Simulation summary

Q: What does SevenNet-l3i5 (machine-learned potential) give for CuPtNiGa (F-43m)?
A: The average volume per atom is 13.3 Å3/atom.

Task: estimate the MACE-MPA-0 (machine-learned potential) result for CsSnI2Br perovskite (P4/mmm).
Answer: lowest zone-center optical phonon frequency (negative if imaginary) -56.74 cm^-1

Task: estimate the PW91 result for MnNiGeSn (F-43m).
Answer: total magnetic moment per atom 1.09 μB/atom

Task: estimate the DFT (PBEsol) result for Li6Hf2O7 (C2/c).
Answer: calculated direct band gap 4.323 eV

Task: estimate the r2SCAN meta-GGA result for MnFePd3Ni3 (P-4m2).
Answer: calculated band-gap energy 0.00 eV

Task: estimate the DFT-LDA result for MgZnP2C2 (Pmm2).
Answer: formation enthalpy 0.27 eV atom⁻¹

Task: estimate the DFT (PBEsol) result for WNb5 (P2/m).
Answer: ρ 10.50 g/cc, mean nearest-neighbour (NN) spacing 2.787 Å, lattice parameter a 2.808 Å, length of lattice vector b 4.575 Å, c-axis length 7.982 Å and interaxial angle β in the conventional cell 90.10 deg

Task: estimate the DFT (PBE) result for Co3NiSi4 (R3) (under 3 GPa).
Answer: density of electronic states g(E) within roughly 0.2 eV on either side of the Fermi level 0.386 states/eV per atom

Q: What does HSE06 hybrid DFT give for YGdCuO4 (Cmcm)?
A: The largest on-site spin moment is 6.854 μ_B.

Q: What does DFT (PBE) give for manganese aluminum boride MAB phase (ε_[100] = +1.2%, uniaxial)?
A: The average volume per atom is 9.1 Å3/atom.
Experimentally, unstrained Mn2AlB2 (Cmmm) has a volume of 9.35 Å³/atom (diffraction).

Task: estimate the SevenNet-l3i5 (machine-learned potential) result for HfNbO4 (P21/c).
Answer: lowest zone-center optical phonon frequency (negative if imaginary) 69.77 cm^-1

Q: What does RPBE give for face-centered cubic copper?
A: The bulk modulus B_0 is 121 GPa.
Experimentally, it has a bulk modulus of 131 GPa.

Task: estimate the r2SCAN meta-GGA result for bismuth oxide (Fdd2).
Answer: calculated direct band gap 2.831 eV
As measured, Bi2O3 (β, tetragonal, P-421c) has a band gap of 2.58 eV.

Q: What does PET-OMat-S (machine-learned potential) give for Fe2CoZn (P4/mmm)?
A: The lowest zone-center optical phonon frequency (negative if imaginary) is 168.1 cm^-1.

Q: What does DFT (PBEsol) give for SbB2P3 (P3m1)?
A: The density of electronic states g(E) within roughly 0.2 eV on either side of the Fermi level is 0.174 states/eV per atom.

Q: What does MACE-MPA-0+D3(BJ) (machine-learned potential) give for Ga2InAl2N5 (R3m)?
A: The average volume per atom is 9.6 Å3/atom.

Q: What does r2SCAN meta-GGA give for rock-salt lanthanum nitride ([110]–[001] shear strain: +3%)?
A: The calculated band-gap energy is 0.22 eV.

Task: estimate the RPBE+D3 result for hcp Li (P63/mmc).
Answer: average volume per atom 20.1 Å3/atom
Experiment gives it a volume of 21.34 Å³/atom (78 K, diffraction).

Q: What does DFT-LDA give for ilmenite (TiFeO3) (+2.4% (0001) biaxial strain)?
A: The total magnetic moment per atom is 0.80 μB/atom.

Task: estimate the rVV10 result for Ni8CO (P4/mmm) (no spin).
Answer: density of electronic states g(E) within roughly 0.2 eV on either side of the Fermi level 1.506 states/eV per atom

Task: estimate the PET-OMAD-S (machine-learned potential) result for δ-HAlO2 (Pmn21).
Answer: average volume per atom 7.0 Å3/atom
When HAlO2 (Pmn21) is measured, the volume is 7.05 Å³/atom (diffraction).

Task: estimate the DFT (PBEsol) result for a 2D sheet of PbCdBr4.
Answer: VBM depth below vacuum 6.68 eV

Q: What does vdW-DF-cx give for MoRhCo2 (P3m1) (remark: doubtful: it includes the strain energy of another functional's geometry)?
A: The formation enthalpy is 0.09 eV atom⁻¹.

Q: What does PET-OMat-S (machine-learned potential) give for La2RuScO6 (P4/mmm) (under 3 GPa)?
A: The average volume per atom is 12.8 Å3/atom.

Q: What does DFT (PBEsol) give for CdMnS2 (Cm) (uniaxially strained by -2.4% along [010], zero transverse strain)?
A: The mean nearest-neighbour (NN) spacing is 2.372 Å, the shortest S–neighbor distance in the first coordination shell is 2.333 Å and the distance from sulfur to the furthest atom in its first coordination sphere is 2.503 Å.

Q: What does r2SCAN meta-GGA give for Sc2GaAlSe6 (Cm)?
A: The mean radius of the first coordination shell around the selenium site is 2.574 Å.

Q: What does SevenNet-0 (machine-learned potential) give for YScN2 (C2/m) (uniaxially strained by +1.6% along [100], zero transverse strain)?
A: The elastic strain energy is 3.354 meV/atom and the axial stress under uniaxial loading (tensile positive) is 5.065 GPa.

Task: estimate the PET-OMat-S (machine-learned potential) result for a 2D sheet of carbon (+4.8% in-plane biaxial strain).
Answer: elastic strain energy 137.6 meV/atom and average in-plane stress σ_2D (+ tensile, − compressive) 15.67 N/m

Q: What does PET-MAD-S 1.6 (machine-learned potential) give for Hf5Zr5Pt6 (Amm2)?
A: The formation enthalpy is -0.90 eV atom⁻¹.

Task: estimate the PET-OMat-S (machine-learned potential) result for a 2D sheet of hafnium disulfide (uniaxial ε = -1% along the shortest lattice translation).
Answer: elastic strain energy 0.888 meV/atom and σ_2D (uniaxial, tensile positive) -0.745 N/m

Task: estimate the PET-MAD-S 1.6 (machine-learned potential) result for PbSi5N8 (Pm) (remark: without LO-TO splitting).
Answer: highest optical phonon frequency at Γ 1021 cm^-1

Q: What does DFT (PBEsol) give for Hf4Zr3Sn (Pmm2) (ε_[010] = -1%, uniaxial)?
A: The average volume per atom is 21.7 Å3/atom.